Benchmark for Na3SrB5O10 (P-1)

Volume. Calculations give 11.66 Å³/atom with DFT-r2SCAN and 11.44 Å³/atom with r2SCAN+rVV10. In the lab it is 11.77 Å³/atom (250 K, diffraction), 11.75 Å³/atom (200 K, diffraction) and 11.83 Å³/atom (293 K, diffraction).